First-principles data

rutile osmium dioxide by MACE-MPA-0 (machine-learned potential) → ΔE_f -1.06 eV per atom; vs experimental value: formation enthalpy = -295.8 kJ/mol (298.15 K, solid-electrolyte emf with DSC heat capacity)
antifluorite potassium selenide, under 4 GPa pressure by DFT-HSE06 → theoretical minimum direct band gap 3.708 eV
W2AgPt (Pmm2, No. 25) by PET-OMAD-S (machine-learned potential) → Voigt–Reuss–Hill shear modulus 97.50 GPa, Young's modulus (Voigt–Reuss–Hill average) 260.0 GPa, Poisson's ratio ν_H in the Hill approximation 0.333, aggregate compressional wave velocity V_P 4.647 km/s, transverse wave speed c_T in a polycrystalline solid 2.324 km/s, Θ_D (elastic) 311.8 K
Nb2SC MAX phase (P63/mmc) by AM05 → theoretical E_gap 0.00 eV; vs experimental value: band gap = 0 eV (a metal, no gap)